{"compound": "Cd5ZnS2Se4", "space_group": "P3m1", "system": "neutral Se-on-S antisite (site 1 of 2), 36-atom cell", "method": "PBE0@PBE", "theoretical largest energy gap near the Fermi level [eV]": 2.232}
{"compound": "Pb2ZrTiO6", "space_group": "P4mm", "system": "In substituting for Pb, 1 in 6", "method": "PBEsol", "remark": "doubtful", "theoretical largest energy gap near the Fermi level [eV]": 0.868}
{"compound": "chalcopyrite As₂MgSi", "system": "P_As, site fraction 1/16", "method": "r2SCAN", "theoretical largest energy gap near the Fermi level [eV]": 1.513, "theoretical gap between the highest occupied and lowest unoccupied levels [eV]": 1.513, "observed": "undoped As2MgSi (I-42d): band gap 1.83 eV"}
{"compound": "MgCdS2", "space_group": "P3m1", "system": "neutral Cd vacancy, 36-atom cell", "method": "PBEsol", "remark": "doubtful: the moment doesn't fit the electron count, so bands are partly filled on this k-mesh", "theoretical largest energy gap near the Fermi level [eV]": 1.904, "theoretical gap between the highest occupied and lowest unoccupied levels [eV]": 0.000}
{"compound": "AlN", "space_group": "Cmc21", "system": "Cd substituting for Al, under +3% of biaxial strain in the (10-10) plane, 12.5% Cd", "method": "HSE06", "theoretical largest energy gap near the Fermi level [eV]": 3.081, "theoretical gap between the highest occupied and lowest unoccupied levels [eV]": 0.000, "M_tot per cell [μB]": 1, "maximum site-projected spin moment [μB]": 0.237, "observed": "undoped AlN (phase not stated): band gap 6.28 eV (5 K, direct, optical absorption)"}
{"compound": "hexagonal La₂O₃", "method": "PBEsol", "theoretical largest energy gap near the Fermi level [eV]": 3.781, "theoretical gap between the highest occupied and lowest unoccupied levels [eV]": 3.781, "observed": "band gap 6.0 eV"}
{"compound": "tetragonal Ge₂HfO₈Zr", "space_group": "I-4m2, tetragonal", "system": "Sb_Ge (site 1 of 2), site fraction 1/6", "method": "HSE06", "theoretical largest energy gap near the Fermi level [eV]": 3.178, "theoretical gap between the highest occupied and lowest unoccupied levels [eV]": 0.779, "M_tot per cell [μB]": 0.998, "maximum site-projected spin moment [μB]": 0.195}
{"compound": "rhombohedral Cd₂SeTe", "space_group": "R3m, rhombohedral", "system": "neutral Se_Te, cell size N_atoms = 28", "method": "PBE0@PBE", "theoretical largest energy gap near the Fermi level [eV]": 1.637, "theoretical gap between the highest occupied and lowest unoccupied levels [eV]": 1.637}
{"compound": "rhombohedral rubidium lutetium oxide RbLuO₂", "space_group": "R-3m, rhombohedral", "method": "PBEsol", "theoretical largest energy gap near the Fermi level [eV]": 3.271, "theoretical gap between the highest occupied and lowest unoccupied levels [eV]": 3.271}
{"compound": "monoclinic cadmium mercury sulfide Cd₅HgS₆", "space_group": "Cm, monoclinic", "method": "HSE06", "theoretical largest energy gap near the Fermi level [eV]": 1.827, "theoretical gap between the highest occupied and lowest unoccupied levels [eV]": 1.827}
{"compound": "trigonal indium gallium nitride InGa₇N₈", "space_group": "P3m1, trigonal", "system": "neutral In_Ga (site 7 of 7), cell size N_atoms = 48", "method": "PBEsol+D3", "theoretical largest energy gap near the Fermi level [eV]": 0.994, "theoretical gap between the highest occupied and lowest unoccupied levels [eV]": 0.994}
{"compound": "Zn4S2SeTe", "space_group": "Pm", "method": "HSE06@PBE", "theoretical largest energy gap near the Fermi level [eV]": 1.684, "theoretical gap between the highest occupied and lowest unoccupied levels [eV]": 1.684}
{"compound": "orthorhombic potassium barium silicide K₂BaSi₄", "space_group": "Ima2, orthorhombic", "system": "neutral V_K (10-fold site), cell size N_atoms = 28", "method": "r2SCAN", "theoretical largest energy gap near the Fermi level [eV]": 1.486, "theoretical gap between the highest occupied and lowest unoccupied levels [eV]": 0.000}
{"compound": "galena (PbS)", "space_group": "Fm-3m", "system": "neutral S-on-Pb antisite, 32-atom cell", "method": "rSCAN", "theoretical largest energy gap near the Fermi level [eV]": 0.299, "theoretical gap between the highest occupied and lowest unoccupied levels [eV]": 0.069, "observed": "undoped PbS (Fm-3m): band gap 0.4 eV (298 K)"}
{"compound": "rhombohedral barium tungsten oxide Ba₃W₂O₉", "space_group": "R-3c, rhombohedral", "method": "PBE", "theoretical largest energy gap near the Fermi level [eV]": 3.485, "theoretical gap between the highest occupied and lowest unoccupied levels [eV]": 3.485}
{"compound": "SnZrS2Se2", "space_group": "P3m1", "method": "r²SCAN+D3(BJ)-ATM", "theoretical largest energy gap near the Fermi level [eV]": 0.886, "theoretical gap between the highest occupied and lowest unoccupied levels [eV]": 0.886}
{"compound": "tetragonal gallium scandium nitride GaScN₂", "space_group": "P-4m2, tetragonal", "system": "neutral V_N, cell size N_atoms = 32", "method": "HSEsol", "theoretical largest energy gap near the Fermi level [eV]": 0.972, "theoretical gap between the highest occupied and lowest unoccupied levels [eV]": 0.549, "maximum site-projected spin moment [μB]": 0.060}
{"compound": "wurtzite AsGa", "space_group": "P6₃mc, hexagonal", "method": "PBE", "theoretical largest energy gap near the Fermi level [eV]": 0.333, "theoretical gap between the highest occupied and lowest unoccupied levels [eV]": 0.333, "observed": "AsGa (zincblende, F-43m): band gap 1.43 eV"}
{"compound": "monoclinic gallium aluminum sulfide GaAlS₃", "space_group": "C2/m, monoclinic", "system": "Ge_Ga, dopant: Ge, 16.7%", "method": "PBE", "theoretical largest energy gap near the Fermi level [eV]": 0.892, "theoretical gap between the highest occupied and lowest unoccupied levels [eV]": 0.000}
{"compound": "CaF2", "space_group": "Fm-3m", "method": "r²SCAN+D3(BJ)", "theoretical largest energy gap near the Fermi level [eV]": 7.984, "theoretical gap between the highest occupied and lowest unoccupied levels [eV]": 7.984, "observed": "band gap 12.1 eV"}
{"compound": "hexagonal C₂SiZr", "space_group": "P6₃mc, hexagonal", "system": "Sc_Zr, doped with 12.5% scandium, biaxially strained by +1% in the ordered crystal's own (0001) plane", "method": "PBEsol", "theoretical largest energy gap near the Fermi level [eV]": 0.908, "theoretical gap between the highest occupied and lowest unoccupied levels [eV]": 0.000}
{"compound": "gallium aluminum telluride GaAlTe₂", "system": "Si_Ga in a sheet, -0.8% in-plane biaxial strain, 1 in 9 substituted", "method": "HSEsol", "theoretical largest energy gap near the Fermi level [eV]": 2.032, "theoretical gap between the highest occupied and lowest unoccupied levels [eV]": 0.000, "maximum site-projected spin moment [μB]": 0.133}
{"compound": "trigonal copper gallium aluminum oxide Cu₂GaAlO₄", "space_group": "P-3m1, trigonal", "system": "neutral V_Cu, cell size N_atoms = 32", "method": "HSE06+D3(BJ)", "theoretical largest energy gap near the Fermi level [eV]": 2.141, "theoretical gap between the highest occupied and lowest unoccupied levels [eV]": 0.000, "M_tot per cell [μB]": 1, "maximum site-projected spin moment [μB]": 0.226, "observed": "undoped CuAl0.5Ga0.5O2 (alloy, R-3m): band gap 2.84 eV (optical absorption)"}
{"compound": "antiperovskite ClLi₃O", "system": "N_O, site fraction 1/8", "method": "HSE06", "theoretical largest energy gap near the Fermi level [eV]": 3.212, "theoretical gap between the highest occupied and lowest unoccupied levels [eV]": 1.998, "M_tot per cell [μB]": 1, "maximum site-projected spin moment [μB]": 0.552}
{"compound": "cubic perovskite CdCsF₃", "system": "O_F, dopant: O, 4.17%", "method": "HSEsol", "remark": "doubtful", "theoretical largest energy gap near the Fermi level [eV]": 2.877}
{"compound": "KTaO3", "space_group": "Pm-3m", "method": "rSCAN", "theoretical largest energy gap near the Fermi level [eV]": 2.600, "theoretical gap between the highest occupied and lowest unoccupied levels [eV]": 2.600, "observed": "band gap 3.5 eV (n-type)"}
{"compound": "triclinic SiSn", "space_group": "P1, triclinic", "system": "neutral Siᵢ, cell size N_atoms = 24", "method": "HSE06", "theoretical largest energy gap near the Fermi level [eV]": 0.274, "theoretical gap between the highest occupied and lowest unoccupied levels [eV]": 0.274}
{"compound": "trigonal hafnium tin sulfide Hf₂SnS₆", "space_group": "P-3m1, trigonal", "system": "neutral Sn_S (site 3 of 3), cell size N_atoms = 36", "method": "LDA", "theoretical largest energy gap near the Fermi level [eV]": 0.532, "theoretical gap between the highest occupied and lowest unoccupied levels [eV]": 0.000}
{"compound": "monoclinic Cl₂NbS₂", "space_group": "C2/m, monoclinic", "method": "HSE06", "theoretical largest energy gap near the Fermi level [eV]": 2.449, "theoretical gap between the highest occupied and lowest unoccupied levels [eV]": 2.449, "observed": "band gap 1.89 eV (single crystal, 298 K, indirect, optical absorption)"}
{"compound": "hexagonal O₂Si", "space_group": "P6₃22, hexagonal", "system": "S_O (site 2 of 2), site fraction 1/24", "method": "HSE03", "theoretical largest energy gap near the Fermi level [eV]": 5.364, "theoretical gap between the highest occupied and lowest unoccupied levels [eV]": 5.364, "observed": "undoped O2Si (amorphous): band gap 8.9 eV (approximate)"}
{"compound": "monoclinic AlB₂Ga₂P₅", "space_group": "Cm, monoclinic", "method": "HSE06@PBE", "theoretical largest energy gap near the Fermi level [eV]": 1.498, "theoretical gap between the highest occupied and lowest unoccupied levels [eV]": 1.498}
{"compound": "rhombohedral scandium aluminum nitride Sc₃Al₂N₅", "space_group": "R-3m, rhombohedral", "system": "O_N (next to 3 Al and 3 Sc), dopant: O, 20%", "method": "PBEsol", "theoretical largest energy gap near the Fermi level [eV]": 0.816, "theoretical gap between the highest occupied and lowest unoccupied levels [eV]": 0.000}